DFT-HSE06 predicts that CsKSeTe (P3m1) (+2.4% axial strain in the [11-20] direction) has a cell volume per atom of 45.6 Å3/atom.
DFT-PBEsol gives GeIr8 (I4/mmm) a cell volume per atom of 14.1 Å3/atom.
DFT-PBEsol gives Co3PtY4 (P4/mmm) a cell volume per atom of 18.6 Å3/atom.
vdW-DF gives Br5ClRb2Sn (I4mm) a cell volume per atom of 37.0 Å3/atom.
DFT-r2SCAN gives L12 GeNi3 (Pm-3m) (P = 9 GPa) a cell volume per atom of 10.6 Å3/atom.
DFT-PBEsol predicts that AgAu2CaIn3Y2 (Cm) has a cell volume per atom of 22.4 Å3/atom.
optPBE-vdW gives C2N2O (Cmce) a cell volume per atom of 17.2 Å3/atom.
DFT-PBEsol predicts that La8Pt2S3Se2Te (C2/m) has a cell volume per atom of 26.8 Å3/atom.
DFT-r2SCAN gives O6Pb2SnTi (Fm-3m) a cell volume per atom of 12.9 Å3/atom.
DFT-r2SCAN predicts that Zr2WTi2C5 (R-3m) (at 4 GPa) has a cell volume per atom of 11.1 Å3/atom.
PET-OMAD-S (machine-learned potential) gives GeO12Si3Zn4 (P-1) (P = 10 GPa) a cell volume per atom of 8.3 Å3/atom.
DFT-HSE06 predicts that AgInTe2 (I-42d) (at 2 GPa) has a cell volume per atom of 32.7 Å3/atom. Experiment gives AgInTe2 (I-42d) at ambient pressure a volume of 33.02 Å³/atom (diffraction).
PET-MAD-S 1.6 (machine-learned potential) gives MgNa2Se4Sn (I-4) a cell volume per atom of 29.6 Å3/atom.
SevenNet-l3i5 (machine-learned potential) predicts that HfN4Zr3 (C2/m) (+1.5% axial strain in the [100] direction) has a cell volume per atom of 12.2 Å3/atom.
HSEsol gives Co4NiPt (P-6m2) a cell volume per atom of 12.2 Å3/atom.
DFT-r2SCAN gives InNbO8P2 (C2/m) a cell volume per atom of 15.6 Å3/atom.